Calculated properties

We ran PBEsol on tetragonal TiTaNbAl₅ (P4/mmm) and found that its enthalpy of formation is -0.34 eV per atom. We ran PBEsol+D3(BJ) on antifluorite potassium selenide (Fm-3m) and found that its atomic volume is 34.4 Å^3/atom. Experiment gives K2Se (Fm-3m) a volume of 37.69 Å³/atom (diffraction). We ran GW (G0W0 from PBE) on CdF2 (P42/mnm) and found that its computed band gap is 5.62 eV. Experimentally, CdF2 (cubic fluorite, Fm-3m) has a band gap of 8.0 eV. When zinc-blende aluminum phosphide (F-43m) (under uniaxial strain of +2% in the [111] direction, other dimensions fixed) is calculated with GFN1-xTB (tight binding), the strain energy Es is 3.452 meV/atom and the uniaxial stress (tension positive) is 2.533 GPa. When rhombohedral GaBAs₂ (R3m) ((0001) in-plane biaxial strain of +2.4%) is calculated with r2SCAN, the unit-cell edge length a is 3.785 Å, the lattice constant c is 18.25 Å, the calculated density is 5.067 g/cm^3, the mean NN distance is 2.198 Å, the shortest As–neighbor distance in the first coordination shell is 2.068 Å and the largest As–ligand distance in the first coordination shell is 2.440 Å. We ran LDA on zinc-blende ZnO and found that its computed Eg^dir is 0.638 eV. As measured, it has a band gap of 3.27 eV (zinc blende). We ran MS2 on L21 TiNi₂Sn (lattice parameters set to ScNi₂Sn values) and found that its net magnetic moment μ is 0.00 μB per atom. We ran PET-OMAD-S (machine-learned potential) on tetragonal In₂AlAs₃ (I-4m2) and found that its directionally averaged lattice thermal conductivity κL at 300 K is 12.54 W m⁻¹ K⁻¹, its κ_lat ⊥ c at 300 K is 13.94 W m⁻¹ K⁻¹ and its directionally averaged lattice thermal conductivity at 300 K without isotope scattering is 12.56 W m⁻¹ K⁻¹. We ran r2SCAN on tetragonal TiMoC (I-4m2) and found that its electronic density of states near the Fermi level (within about 0.2 eV) is 0.521 states/eV per atom, its Voigt–Reuss–Hill shear modulus is 101.0 GPa, its Young's modulus E in the Hill approximation is 260.4 GPa, its second-order elastic constant C11 is 446.8 GPa, its second-order elastic constant C12 is 114.8 GPa and its second-order elastic constant C13 is 127.9 GPa. When Fe3Ag (Pm-3m) is calculated with PBEsol, the enthalpy of formation is 0.35 eV per atom. We ran PBE+rVV10L on C15 ZrW₂ and found that its electronic density of states near the Fermi level (within about 0.2 eV) is 0.466 states/eV per atom. We ran PBEsol on trigonal HfMoCP (P3m1) and found that its second-order elastic constant C13 is 131.0 GPa, its second-order elastic constant C33 is 513.7 GPa, its second-order elastic constant C44 is 122.8 GPa, its ħω_p (directional average) is 3.198 eV, its ωp (basal plane) is 3.806 eV and its bare c-axis plasma frequency ωp,c is 1.306 eV. When rhombohedral TlSbTe₂ (thallium antimony telluride) (R-3m) is calculated with PET-OMAD-S (machine-learned potential), the bulk modulus B0 is 34 GPa. When hexagonal Ta₂WN₃ (P-62m) is calculated with r2SCAN, the bulk modulus B0 is 335 GPa. We ran PBEsol on SrZnPF (P4/nmm) (remark: without LO-TO splitting) and found that its highest optical phonon frequency at Γ is 333 cm⁻¹. We ran AM05 on monoclinic Cu₃AlRh₂O₆ (C2/m) (remark: doubtful: it includes the strain energy of another functional's geometry) and found that its enthalpy of formation is -1.08 eV per atom. We ran LDA on cubic LiPtGa₂ (Fm-3m) and found that its wavenumber of the lowest-lying optical phonon at the Brillouin zone centre (negative if imaginary) is 140.9 cm⁻¹. We ran r2SCAN on L10 PdAu (P4/mmm) (remark: doubtful) and found that its electronic density of states near the Fermi level (within about 0.4 eV) is 0.847 states/eV per atom. We ran GLLB-SC on rhombohedral GeC (germanium carbide) (R-3m) and found that its computed band gap is 0.84 eV. When cubic TaWTiRu (F-43m) is calculated with r2SCAN, the second-order elastic constant C44 is 65.92 GPa, the ħω_p (directional average) is 5.303 eV, the (ρλ)_avg over directions is 11.74 10⁻¹⁶ Ω m², the Poisson's ratio (Voigt–Reuss–Hill average) is 0.355, the longitudinal sound speed in the polycrystalline material is 5.034 km/s and the polycrystalline shear wave velocity is 2.387 km/s. When hexagonal La2O3 (P-3m1) is calculated with PBEsol, the unit-cell edge length a is 3.905 Å, the lattice constant c is 6.036 Å, the calculated density is 6.789 g/cm^3, the mean NN distance is 2.418 Å, the shortest O–neighbor distance in the first coordination shell is 2.348 Å and the largest O–ligand distance in the first coordination shell is 2.697 Å. Experiment gives it a = 3.937, c = 6.132 Å (P-3m1 lanthanum oxide, powder XRD) and a density of 6.51 g/cm³ (theoretical full density). When tetragonal ordered AlAs₀.₅Sb₀.₅ (P-4m2) ((001) in-plane biaxial strain of +1%) is calculated with PBEsol, the atomic volume is 26.2 Å^3/atom. We ran PBE on trigonal Zr₂VCN₂ (P-3m1) (remark: doubtful: it includes the strain energy of another functional's geometry) and found that its enthalpy of formation is -1.17 eV per atom. We ran GW (G0W0 from PBE) on zinc-blende ZnS (F-43m) and found that its computed band gap is 3.37 eV. Experiment gives it a band gap of 3.66 eV (zincblende, 300 K, direct). We ran HSE06@PBE on rhombohedral perovskite potassium niobate (at 4 gigapascals) and found that its computed Eg^dir is 4.631 eV. We ran PET-MAD-S 1.6+D3(BJ) (machine-learned potential) on β-H₂CdO₂ ((0001) in-plane biaxial strain of -0.8%) and found that its atomic volume is 9.7 Å^3/atom. Experiment gives unstrained H2CdO2 (Cm) a volume of 9.85 Å³/atom (diffraction). When LaIn (Pm-3m) (on the lattice of YIn) is calculated with r2SCAN, the computed band gap is 0.00 eV. We ran PET-OMAD-S (machine-learned potential) on w-boron nitride (P6₃mc) (at 16 gigapascals) (remark: without LO-TO splitting) and found that its highest optical phonon frequency at Γ is 1164 cm⁻¹. As measured, BN (hexagonal, AA' stacking, P63/mmc) at ambient pressure has a highest zone-centre phonon of 1367 cm⁻¹ (infrared spectroscopy). We ran PBEsol on tetragonal GaAl₂P₂As (I-4m2) and found that its second-order elastic constant C13 is 60.12 GPa, its second-order elastic constant C33 is 123.0 GPa, its second-order elastic constant C44 is 57.99 GPa, its Poisson's ratio (Voigt–Reuss–Hill average) is 0.264, its empirical-model Hv is 6.854 GPa and its longitudinal sound speed in the polycrystalline material is 6.441 km/s. We ran PBEsol on rhombohedral ordered Sc₀.₅Al₀.₅N (R3m) (remark: doubtful) and found that its directional harmonic mean hole mass ⟨1/mh*⟩⁻¹ is 2.224 m0. We ran PBEsol on tetragonal Ta₂RuCu (I4/mmm) and found that its atomic volume is 15.0 Å^3/atom. We ran PBEsol on rhombohedral ZnSiN₂ (zinc silicon nitride) (R3m) ((11-20) in-plane biaxial strain of +1.5%) and found that its longitudinal sound speed in the polycrystalline material is 7.803 km/s, its polycrystalline shear wave velocity is 4.408 km/s and its elastic Debye temperature θD is 663.5 K.